{"compound": "α-silver orthovanadate", "method": "PET-OMAD-S+D3(BJ) (machine-learned potential)", "V/N [Å³/atom]": 13.4, "experimental value": "volume = 14.58 Å³/atom (100 K, diffraction)"}
{"compound": "K3Co2Nb3O12", "space_group": "P-62m", "method": "PBE+U", "V/N [Å³/atom]": 15.8}
{"compound": "PbO2 (lead dioxide)", "space_group": "No. 136", "method": "PBEsol", "V/N [Å³/atom]": 15.6, "experimental value": "volume = 13.88 Å³/atom (diffraction)"}
{"compound": "Hf3TiS8", "space_group": "No. 121", "method": "PBEsol", "V/N [Å³/atom]": 19.6}
{"compound": "zincblende indium antimonide", "method": "PBEsol", "V/N [Å³/atom]": 34.5, "experimental value": "volume = 33.85 Å³/atom (diffraction)"}
{"compound": "Hg2SeTe", "space_group": "No. 160", "method": "optB88-vdW", "V/N [Å³/atom]": 34.3}
{"compound": "Ga4NAs3", "space_group": "P3m1", "method": "PBE", "V/N [Å³/atom]": 20.9}
{"compound": "In2GaS3", "space_group": "Immm", "method": "PET-MAD-S 1.6 (machine-learned potential)", "V/N [Å³/atom]": 21.2}